potassium lanthanum sulfide(11-20) surface in R-3m, no. 166, 4.2 Å film; r2SCAN+D3(BJ)-ATM; CBM depth below vacuum 1.50 eV
Ta2WMo6, film, in (100) orientation,, about 12 Å thick (on the ordered crystal's own axes), with Ti for the outermost Mo; HSE06 hybrid DFT; DOS within ~0.2 eV of E_F 0.527 states/eV per atom
Fe3Pt2Pd in P4/mmm, no. 123; PBEsol+DMFT; calculated bandgap energy 0.00 eV
MgPtPd2 in P4/mmm, no. 123, Li atom occupying a Pd lattice site (LiPd), 1 in 16; r2SCAN+rVV10+SOC; DOS within ~0.4 eV of E_F 0.708 states/eV per atom
Al2PN(010) surface in Cm, no. 8, 15.6 Å film; r2SCAN meta-GGA; ionization potential 5.72 eV
Mg9InGa2 in P4/mmm, no. 123; DFT (PBEsol); DOS within ~0.4 eV of E_F 0.395 states/eV per atom
Bi2O2Se in I4/mmm, Cr substituting for Bi, 1 in 10; r2SCAN meta-GGA; net spin magnetic moment per cell 3 μB
B20 nickel monosilicide; r2SCAN meta-GGA; V/N 11.1 A^3/atom [experiment: NiSi (Pnma): volume 12.10 Å³/atom (diffraction)]
Nb3Ru in Fm-3m, no. 225, Ti atom occupying a Nb lattice site (TiNb) (next to 8 Nb), 1 in 24; r2SCAN meta-GGA; energy of substitution 0.11 eV
cesium tetrafluoroarsenite(100) surface in C2, no. 5, 7.6 Å film; r2SCAN-L; ionization potential 6.80 eV
K2LiSb in Cmcm, neutral Li interstitial, 32-atom cell, from the pure elements; r2SCAN meta-GGA; energy of formation 1.01 eV
Zn3S2Te in Imm2, no. 44; r2SCAN+SOC; average electron effective mass 0.16 m₀
ZrAuGa, (11-20) film, about 9 Å thick, with Ag for the outermost Au; DFT (PBEsol); work function Φ 4.45 eV
MgHg2S3 in Cmc21; r2SCAN meta-GGA; bulk modulus B 59 GPa
trisilver arsenate in P-43n, no. 218; r2SCAN meta-GGA; V/N 14.5 A^3/atom [experiment: volume 14.31 Å³/atom (diffraction)]
RbAg2AuSe2 in C2/m; vdW-DF (remark: doubtful: it relaxed to a cell whose proportions differ from the given one's by over 8%); polycrystalline P-wave velocity 2.321 km/s; v_t (polycrystal) 1.278 km/s; Debye temperature from elastic wave velocities 134.4 K